TaNbSi$_{2}$C$_{4}$ (P3m1)
functional: DFT-PBEsol
second-order elastic constant C$_{44}$: 43.19 GPa
Poisson's ratio (Voigt–Reuss–Hill average): 0.329
polycrystalline longitudinal elastic wave velocity v$_{l}$: 7.021 km/s
isotropic aggregate V$_{S}$: 3.545 km/s
elastic-constant Debye temperature T$_{D}$: 514.7 K

TaNi$_{4}$ (I4/m)
functional: MACE-MPA-0 (machine-learned potential)
second-order elastic constant C$_{44}$: 117.5 GPa
Poisson's ratio (Voigt–Reuss–Hill average): 0.326
polycrystalline longitudinal elastic wave velocity v$_{l}$: 5.161 km/s
isotropic aggregate V$_{S}$: 2.624 km/s
elastic-constant Debye temperature T$_{D}$: 381.0 K

ScAl$_{2}$B$_{6}$ (P6/mmm)
functional: PET-OMat-S (machine-learned potential)
second-order elastic constant C$_{44}$: 70.11 GPa
Poisson's ratio (Voigt–Reuss–Hill average): 0.221
polycrystalline longitudinal elastic wave velocity v$_{l}$: 10.83 km/s
isotropic aggregate V$_{S}$: 6.481 km/s
elastic-constant Debye temperature T$_{D}$: 1029 K

MgZn$_{3}$Se$_{4}$ (P$\bar{4}$3m)
functional: DFT-PBEsol
second-order elastic constant C$_{44}$: 32.87 GPa
Poisson's ratio (Voigt–Reuss–Hill average): 0.326
polycrystalline longitudinal elastic wave velocity v$_{l}$: 4.398 km/s
isotropic aggregate V$_{S}$: 2.235 km/s
elastic-constant Debye temperature T$_{D}$: 261.0 K

ScHfTaO$_{6}$ (P4$_{2}$nm)
functional: MACE-MPA-0+D3(BJ) (machine-learned potential)
second-order elastic constant C$_{44}$: 97.68 GPa
Poisson's ratio (Voigt–Reuss–Hill average): 0.299
polycrystalline longitudinal elastic wave velocity v$_{l}$: 6.680 km/s
isotropic aggregate V$_{S}$: 3.574 km/s
elastic-constant Debye temperature T$_{D}$: 516.2 K

Sn$_{3}$Ge$_{3}$Si$_{4}$ (R3m)
functional: PET-OMat-S (machine-learned potential)
second-order elastic constant C$_{44}$: 32.02 GPa
Poisson's ratio (Voigt–Reuss–Hill average): 0.239
estimated Vickers hardness (empirical correlation): 5.325 GPa
polycrystalline longitudinal elastic wave velocity v$_{l}$: 4.824 km/s
isotropic aggregate V$_{S}$: 2.826 km/s
elastic-constant Debye temperature T$_{D}$: 315.7 K

Pd2PtAu (P4/mmm)
functional: EAM (force field)
second-order elastic constant C$_{44}$: 60.45 GPa
Poisson's ratio (Voigt–Reuss–Hill average): 0.392
polycrystalline longitudinal elastic wave velocity v$_{l}$: 4.050 km/s
isotropic aggregate V$_{S}$: 1.709 km/s
elastic-constant Debye temperature T$_{D}$: 231.8 K

AlAsTe$_{2}$ (R3m)
functional: PET-OMAD-S (machine-learned potential)
second-order elastic constant C$_{44}$: 25.02 GPa
Poisson's ratio (Voigt–Reuss–Hill average): 0.284
polycrystalline longitudinal elastic wave velocity v$_{l}$: 3.439 km/s
isotropic aggregate V$_{S}$: 1.890 km/s
elastic-constant Debye temperature T$_{D}$: 213.6 K

Mg$_{3}$CdO$_{4}$ (P$\bar{6}$m2)
functional: SevenNet-l3i5 (machine-learned potential)
second-order elastic constant C$_{44}$: 68.04 GPa
Poisson's ratio (Voigt–Reuss–Hill average): 0.348
polycrystalline longitudinal elastic wave velocity v$_{l}$: 6.587 km/s
isotropic aggregate V$_{S}$: 3.181 km/s
elastic-constant Debye temperature T$_{D}$: 454.6 K

YSc2Al3N6 (P-3m1)
functional: DFT-PBEsol
second-order elastic constant C$_{44}$: 149.0 GPa
Poisson's ratio (Voigt–Reuss–Hill average): 0.224
polycrystalline longitudinal elastic wave velocity v$_{l}$: 9.419 km/s
isotropic aggregate V$_{S}$: 5.617 km/s
elastic-constant Debye temperature T$_{D}$: 852.4 K

TaW$_{7}$ (P4/mmm)
functional: DFT-PBEsol
second-order elastic constant C$_{44}$: 141.0 GPa
Poisson's ratio (Voigt–Reuss–Hill average): 0.293
polycrystalline longitudinal elastic wave velocity v$_{l}$: 5.142 km/s
isotropic aggregate V$_{S}$: 2.781 km/s
elastic-constant Debye temperature T$_{D}$: 367.7 K

TaMoSi$_{2}$P$_{2}$ (P4mm)
functional: PET-OMAD-S (machine-learned potential)
second-order elastic constant C$_{44}$: 95.99 GPa
Poisson's ratio (Voigt–Reuss–Hill average): 0.263
polycrystalline longitudinal elastic wave velocity v$_{l}$: 6.526 km/s
isotropic aggregate V$_{S}$: 3.702 km/s
elastic-constant Debye temperature T$_{D}$: 504.4 K

MoIr$_{2}$Ga (P4/mmm)
functional: PET-OMat-S (machine-learned potential)
second-order elastic constant C$_{44}$: 118.1 GPa
Poisson's ratio (Voigt–Reuss–Hill average): 0.293
polycrystalline longitudinal elastic wave velocity v$_{l}$: 5.151 km/s
isotropic aggregate V$_{S}$: 2.789 km/s
elastic-constant Debye temperature T$_{D}$: 378.8 K

CdHg$_{3}$S$_{3}$Se (R3m)
functional: DFT-PBEsol
second-order elastic constant C$_{44}$: 13.53 GPa
Poisson's ratio (Voigt–Reuss–Hill average): 0.377
polycrystalline longitudinal elastic wave velocity v$_{l}$: 3.341 km/s
isotropic aggregate V$_{S}$: 1.487 km/s
elastic-constant Debye temperature T$_{D}$: 168.2 K

ScAgCd$_{2}$ (Fm$\bar{3}$m)
functional: DFT-PBEsol
second-order elastic constant C$_{44}$: 72.05 GPa
Poisson's ratio (Voigt–Reuss–Hill average): 0.342

LaRh$_{2}$PtB (P4/mmm)
functional: PET-OMat-S (machine-learned potential)
second-order elastic constant C$_{44}$: 32.77 GPa
Poisson's ratio (Voigt–Reuss–Hill average): 0.358
polycrystalline longitudinal elastic wave velocity v$_{l}$: 4.543 km/s
isotropic aggregate V$_{S}$: 2.135 km/s
elastic-constant Debye temperature T$_{D}$: 283.4 K

Ru$_{3}$PtNi$_{2}$ (P3m1)
functional: PET-OMat-S (machine-learned potential)
second-order elastic constant C$_{44}$: 79.11 GPa
Poisson's ratio (Voigt–Reuss–Hill average): 0.311
polycrystalline longitudinal elastic wave velocity v$_{l}$: 5.497 km/s
isotropic aggregate V$_{S}$: 2.881 km/s
elastic-constant Debye temperature T$_{D}$: 405.0 K

NiAu8 (I4/mmm)
functional: PET-OMat-S (machine-learned potential)
second-order elastic constant C$_{44}$: 27.95 GPa
Poisson's ratio (Voigt–Reuss–Hill average): 0.453
polycrystalline longitudinal elastic wave velocity v$_{l}$: 2.989 km/s
isotropic aggregate V$_{S}$: 0.875 km/s
elastic-constant Debye temperature T$_{D}$: 115.0 K

chromium diarsenide (P$\bar{6}$m2)
functional: DFT-PBEsol
second-order elastic constant C$_{44}$: 60.44 GPa
Poisson's ratio (Voigt–Reuss–Hill average): 0.292
polycrystalline longitudinal elastic wave velocity v$_{l}$: 5.206 km/s
isotropic aggregate V$_{S}$: 2.821 km/s
elastic-constant Debye temperature T$_{D}$: 367.2 K

InGa4PBi4 (R3m)
functional: PET-OMat-S (machine-learned potential)
second-order elastic constant C$_{44}$: 16.89 GPa
Poisson's ratio (Voigt–Reuss–Hill average): 0.296
polycrystalline longitudinal elastic wave velocity v$_{l}$: 3.030 km/s
isotropic aggregate V$_{S}$: 1.632 km/s
elastic-constant Debye temperature T$_{D}$: 170.1 K

Rh$_{2}$CuGa (Fm$\bar{3}$m)
functional: DFT-PBEsol
second-order elastic constant C$_{44}$: 126.7 GPa
Poisson's ratio (Voigt–Reuss–Hill average): 0.331
polycrystalline longitudinal elastic wave velocity v$_{l}$: 5.529 km/s
isotropic aggregate V$_{S}$: 2.777 km/s
elastic-constant Debye temperature T$_{D}$: 394.9 K

InNiBi (F$\bar{4}$3m)
functional: DFT-PBEsol
second-order elastic constant C$_{44}$: 22.00 GPa
Poisson's ratio (Voigt–Reuss–Hill average): 0.346
polycrystalline longitudinal elastic wave velocity v$_{l}$: 3.518 km/s
isotropic aggregate V$_{S}$: 1.706 km/s
elastic-constant Debye temperature T$_{D}$: 206.0 K

Hg$_{6}$ZnS$_{2}$Se$_{5}$ (R3m)
functional: DFT-PBEsol
second-order elastic constant C$_{44}$: 13.81 GPa
Poisson's ratio (Voigt–Reuss–Hill average): 0.370
polycrystalline longitudinal elastic wave velocity v$_{l}$: 3.150 km/s
isotropic aggregate V$_{S}$: 1.431 km/s
elastic-constant Debye temperature T$_{D}$: 160.4 K

FeCo2NiN (P4/mmm)
functional: SevenNet-0 (machine-learned potential)
second-order elastic constant C$_{44}$: 48.94 GPa
Poisson's ratio (Voigt–Reuss–Hill average): 0.361
polycrystalline longitudinal elastic wave velocity v$_{l}$: 6.362 km/s
isotropic aggregate V$_{S}$: 2.968 km/s
elastic-constant Debye temperature T$_{D}$: 456.5 K

BaCu2O2 (I41/amd)
functional: DFT-PBEsol
second-order elastic constant C$_{44}$: 16.69 GPa
Poisson's ratio (Voigt–Reuss–Hill average): 0.370
polycrystalline longitudinal elastic wave velocity v$_{l}$: 4.157 km/s
isotropic aggregate V$_{S}$: 1.889 km/s
elastic-constant Debye temperature T$_{D}$: 251.3 K

ZrAsP (P4/nmm)
functional: PET-OMat-S (machine-learned potential)
second-order elastic constant C$_{44}$: 35.96 GPa
Poisson's ratio (Voigt–Reuss–Hill average): 0.291
polycrystalline longitudinal elastic wave velocity v$_{l}$: 5.467 km/s
isotropic aggregate V$_{S}$: 2.967 km/s
elastic-constant Debye temperature T$_{D}$: 376.6 K

Mn$_{2}$CrSn (F$\bar{4}$3m)
functional: DFT-PBEsol
remark: doubtful
second-order elastic constant C$_{44}$: 101.7 GPa
largest atomic spin magnetic moment: 3.081 μ_B
Poisson's ratio (Voigt–Reuss–Hill average): 0.357

Pb$_{6}$HgSTe$_{6}$ (R3m)
functional: GFN1-xTB (tight binding)
second-order elastic constant C$_{44}$: 91.53 GPa
Poisson's ratio (Voigt–Reuss–Hill average): 0.300
polycrystalline longitudinal elastic wave velocity v$_{l}$: 4.039 km/s
isotropic aggregate V$_{S}$: 2.157 km/s
elastic-constant Debye temperature T$_{D}$: 234.8 K

α-cristobalite silica
functional: DFT (r2SCAN)
second-order elastic constant C$_{44}$: 75.96 GPa
Poisson's ratio (Voigt–Reuss–Hill average): -0.245
polycrystalline longitudinal elastic wave velocity v$_{l}$: 5.526 km/s
isotropic aggregate V$_{S}$: 4.274 km/s
elastic-constant Debye temperature T$_{D}$: 558.8 K
expt.: C44 67.2 GPa (single crystal, Brillouin scattering), Poisson's ratio -0.169 (alpha cristobalite), Debye temperature 475 K (cristobalite, low-temperature limit); SiO2 (amorphous): transverse speed of sound 3.76 km/s; SiO2 (quartz, P3121): longitudinal speed of sound 5900 m/s

Cd$_{3}$HgSTe$_{3}$ (R3m)
functional: DFT-PBEsol
second-order elastic constant C$_{44}$: 12.51 GPa
Poisson's ratio (Voigt–Reuss–Hill average): 0.355
polycrystalline longitudinal elastic wave velocity v$_{l}$: 3.187 km/s
isotropic aggregate V$_{S}$: 1.512 km/s
elastic-constant Debye temperature T$_{D}$: 159.9 K

CdHg2Zn3Se6 (P3m1)
functional: Stillinger-Weber (force field)
second-order elastic constant C$_{44}$: 20.53 GPa
Poisson's ratio (Voigt–Reuss–Hill average): 0.314
polycrystalline longitudinal elastic wave velocity v$_{l}$: 3.796 km/s
isotropic aggregate V$_{S}$: 1.978 km/s
elastic-constant Debye temperature T$_{D}$: 224.7 K

CoPdSi (F$\bar{4}$3m)
functional: DFT-PBEsol
second-order elastic constant C$_{44}$: 47.22 GPa
direction-averaged Drude plasma frequency: 5.399 eV
directionally averaged resistivity–mean free path product: 9.116 10⁻¹⁶ Ω m²
Poisson's ratio (Voigt–Reuss–Hill average): 0.351
polycrystalline longitudinal elastic wave velocity v$_{l}$: 5.911 km/s
isotropic aggregate V$_{S}$: 2.829 km/s